First-principles data

Compound  Space group  Case  Method  Remark  Result  observed
Mo2RuPtSi2  #14  2/2 superlattice  HISS  doubtful: the cell isn't fully relaxed  calculated electronic band gap 0.00 eV  -
Pd2B  #58  -  r2SCAN meta-GGA  -  formation energy -0.28 eV/atom  -
ZrSeHI  -  sheet, 2L, parallel, top-layer Se over bottom-layer Zr  r2SCAN meta-GGA  doubtful  ionisation energy 3.07 eV  -
Pt3PdCoNiSi3Ge3  #6  1/1 superlattice  r2SCAN meta-GGA  -  avg. distance from Si to its 6 NNs 2.504 Å; avg. distance from Ge to its 6 NNs 2.530 Å  -
Fe2B  I4/mcm  -  v2-sregTM  -  N(E) within ~0.4 eV of E_F 0.665 states/eV per atom; spin polarization around the Fermi energy -17.29 %; maximum spin magnetic moment on a single atom 1.986 μB  ordered moment 1.9 μB (tetragonal CuAl2-type, for Fe)
GaSe  -  sheet, 2L, θ = 0°, Se aligned over a deeper Se atom  DFT-LDA  -  electron affinity (EA) 4.23 eV  -
SrCoPdGa  #25  1/1 superlattice  PBEsol+DMFT  -  max. long-lived d moment (PM state) 0.885 μB; largest instantaneous d-electron local moment 1.544 μB; quasiparticle mass enhancement 1/Z 2.534  -
ZrTiIr  #74  -  r2SCAN meta-GGA  -  calculated electronic band gap 0.00 eV  -
Zn4S2SeTe  #115  -  HSE06 hybrid DFT  -  mean atomic volume 22.8 Å^3/atom  -
SrMgPF  #129  -  WC  -  formation energy -2.08 eV/atom  -
MgHf2In  #123  -  HISS  -  N(E) within ~0.4 eV of E_F 0.624 states/eV per atom  -
Y5C  R-3m  -  r2SCAN meta-GGA  -  formation energy -0.20 eV/atom  -
Mg2Zn2SSe3  #113  2/2 superlattice  r2SCAN meta-GGA  -  calculated electronic band gap 2.61 eV  -
Pb5SnS6  #123  -  r2SCAN meta-GGA  -  formation energy -0.64 eV/atom  -
Mn2SSe2  -  sheet, bilayer, parallel stacking, Se over Se  HSE06 hybrid DFT  -  work function Φ 5.88 eV  -
AuO  #12  -  RPA@r²SCAN  -  formation energy 0.05 eV/atom  -
Ca2SiGeO6  R-3m  2 + 2 superlattice  HSE06 hybrid DFT  -  average electron effective mass 0.32 m_0  -
Co2HfSiGe  #123  2/2 superlattice  PBEsol+DMFT  -  max. long-lived d moment (PM state) 0.125 μB; largest instantaneous d-electron local moment 1.364 μB; quasiparticle mass enhancement 1/Z 1.263  -
Co2AgAl  #123  -  DFT (PBEsol)  -  formation energy 0.04 eV/atom  -
A-La2O3  -  -  DFT (PBEsol)  -  formation energy -3.47 eV/atom  formation enthalpy -1793 kJ/mol (trigonal)
Ca2In2S5  -  sheet  HSE06+D3  -  calculated electronic band gap 1.96 eV  -
ZrNiCuAl  P-3m1  -  PET-OMat-S (machine-learned potential)  -  Voigt–Reuss–Hill shear modulus 61.90 GPa; Hill-averaged Young's modulus 160.7 GPa; single-crystal elastic constant C11 220.8 GPa; single-crystal elastic constant C12 93.68 GPa; single-crystal elastic constant C13 85.69 GPa; single-crystal elastic constant C33 222.1 GPa  -
KGaS2  C2  -  r2SCAN meta-GGA  -  formation energy -1.17 eV/atom  -
Cr3Mo3Si2  R32  1 + 1 superlattice  DFT (PBEsol)  -  mean atomic volume 12.8 Å^3/atom  -
V3Mo3Si2  R32  1 + 1 superlattice  rVV10  -  calculated electronic band gap 0.00 eV  -
Cd2ScN  R-3m  -  DFT-LDA  -  N(E) within ~0.4 eV of E_F 0.672 states/eV per atom  -
La2Rh4Si4ON  #123  1/1 superlattice  r2SCAN meta-GGA  -  mean atomic volume 15.9 Å^3/atom  -
HfTiIr2  Pmmm  3 + 3 superlattice  DFT (PBEsol)  -  N(E) within ~0.4 eV of E_F 0.790 states/eV per atom  -
inverse Heusler Mn2CoGe  F-43m  -  optB86b-vdW  -  N(E) within ~0.4 eV of E_F 0.793 states/eV per atom; maximum spin magnetic moment on a single atom 2.615 μB  -
Zr6GeBi2  P-6  -  PET-MAD-S 1.6 (machine-learned potential)  -  formation energy -0.51 eV/atom  -
ReB  #141  -  AM05  -  N(E) within ~0.4 eV of E_F 0.456 states/eV per atom  -
LaGdTa2O8  P2  1 + 1 superlattice  DFT (PBEsol)  -  avg. distance from Gd to its 8 NNs 2.414 Å; avg. distance from La to its 8 NNs 2.467 Å  -